Computed values

[RPBE] BiClTe [P63mc]: a-axis lattice constant = 4.366 Å, cell length c = 15.870 Å; vs measured: a = 4.241 Å
[r²SCAN] ferroelectric LiO3Ta: cohesion energy = 6.53 eV/atom
[rVV10] sapphire (Al2O3): cell volume per atom = 9 Å³ per atom; vs measured: volume = 8.50 Å³/atom (diffraction)
[r2SCAN0] iron bromide (FeBr2) [P-3m1]: a-axis lattice constant = 3.785 Å, cell length c = 6.516 Å; vs measured: a = 3.74, c = 6.17 Å (CdI2 type)
[AM05] rutile CrO2: a-axis lattice constant = 4.399 Å, cell length c = 2.882 Å; vs measured: a = 4.423, c = 2.917 Å (rutile, diffraction)
[LAK] NdB4 [P4/mbm]: a-axis lattice constant = 7.265 Å, cell length c = 4.143 Å; vs measured: a = 7.22, c = 4.103 Å (295 K, powder XRD)
[mTASK] IrSb3 [Im-3], on the r2SCAN structure: calculated min. direct gap = 0.46 eV
[r2SCAN+rVV10, corrected for spin-orbit coupling] Cl4Te [C2/c]: ΔEf = -0.8 eV/atom; vs measured: formation enthalpy = -78 kcal/mol (298 K)
[HSE] B3Ca4GdO10 [Cm]: calculated band gap = 6.1 eV
[rVV10] zinc-blende HgTe: bulk modulus K = 36 GPa; vs measured: bulk modulus = 47.59 GPa
[r2SCAN+rVV10, corrected for spin-orbit coupling] α-IrV: ΔEf = -0.6 eV/atom
[r2SCAN+D3] B2Bi4O9 [P21/c]: static dielectric constant = 39
[r2SCAN+rVV10] europium zinc phosphide (EuZn2P2) [P-3m1]: a-axis lattice constant = 4.043 Å, cell length c = 6.849 Å; vs measured: a = 4.085, c = 7.002 Å (trigonal anti-La2O3 (CaAl2Si2) type, single crystal, 213 K, single-crystal X-ray diffraction)
[BLYP] chromium bromide (CrBr3) [R-3] (remark: it relaxed far from the starting structure): NAC-corrected ω_max at Γ = 278 cm⁻¹
[HSE06+D3] thallium oxide (Tl2O) [R-3m]: calculated band gap = 0.9 eV
[r²SCAN] strontium gallium sulfide (SrGa2S4) [Fddd], structure relaxed with r2SCAN+rVV10 (remark: of the electrons alone, at long wavelengths): optical index n = 2.21, optical birefringence = 0.218
[r2SCANh] In2Li2S6Si [Cc]: ΔEf = -1.1 eV/atom
[G₀W₀@HSE06 with spin-orbit coupling] inverse spinel Fe2NiO4 [Imma], r2SCAN+U relaxed structure: calculated band gap = 3.3 eV
[BLYP] FeLaO3 perovskite [Pnma]: ΔEf = -2.5 eV/atom; vs measured: formation enthalpy = -1351 kJ/mol (compiled experimental thermochemistry)
[vdW-DF3-opt2] MgO [Fm-3m]: elastic stiffness constant C33 = 292 GPa, elastic stiffness constant C44 = 147 GPa, elastic stiffness constant C66 = 147 GPa; vs measured: C44 = 156.1 GPa
[DFT-LDA] Ni2TiIn [Fm-3m]: a-axis lattice constant = 5.970 Å; vs measured: a = 6.098 Å (X-ray diffraction)
[vdW-DF3-opt2] cubic SrTiO3 [Pm-3m]: ΔEf = -3.4 eV/atom; vs measured: formation enthalpy = -397 kcal/mol (perovskite, 298 K)
[BLYP] beryllium boride (Be4B) [P4/nmm]: ΔEf = -0.1 eV/atom; vs measured: formation enthalpy = -18.8 kcal/mol (298 K)
[MS2] brucite H2MgO2: a-axis lattice constant = 3.143 Å, cell length c = 4.678 Å; vs measured: a = 3.147, c = 4.769 Å (brucite)